When beta-TaNO is calculated with DFT-r2SCAN, the unit-cell edge length a is 4.973 Å, the unit-cell parameter b is 5.034 Å and the unit-cell edge length c is 5.187 Å. Experimentally, it has a = 4.967, b = 5.035, c = 5.183 Å (baddeleyite (monoclinic), 300 K, powder XRD, on the paper's own axes).

We ran DFT-r2SCAN on the (001) face of yttrium iridium oxide YIrO4 [P2_1/c] (d_slab = 3.6 Å) and found that its conduction band minimum below the vacuum level is 4.37 eV.

When lead incorporated on the molybdenum sublattice in Mo-Fe-Pt compound MoFe4Pt [F-43m] (1/4 substitution) is calculated with DFT-r2SCAN (remark: doubtful), the substitutional energy is 1.19 eV.

When nitrogen incorporated on the oxygen sublattice (5-fold site) in calcium titanium oxide Ca6TiO8 [Fm-3m] (with 12.5% nitrogen) is calculated with r2SCAN+SOC, the total spin moment per cell is 1 μ_B, the highest spin magnetic moment among all atomic sites is 0.515 μ_B and the magnitude of the largest atomic orbital magnetic moment is 0.000 μ_B.

When Ga8PAs6Sb [Cm] is calculated with MACE-MPA-0 (machine-learned potential), the isotropic shear modulus μ (Hill approximation) is 32.24 GPa, the VRH Young's modulus is 82.46 GPa, the polycrystalline Poisson's ratio ν (Hill average) is 0.279 and the empirical-model Hv is 4.869 GPa.

When the (10-11) face of ytterbium silicide Yb5Si3 [P6_3/mcm] (d_slab = 7.1 Å) is calculated with DFT-PBEsol (remark: doubtful: the cells may differ in a second way, such as a distortion that only some of them made, so their differences needn't come from the stated change), the surface energy σ is 1.09 J m-2.

When carbon incorporated on the arsenic sublattice (next to 3 As and 1 Fe) in iron arsenide FeAs4 [C2/m] (1/24 substitution) is calculated with DFT-HSE06, the substitutional energy is 3.43 eV.

We ran DFT-r2SCAN on the Ca-Pd-Pt-In compound Ca2PdPtIn [C2] and found that its volume per atom is 22.8 Å³/atom.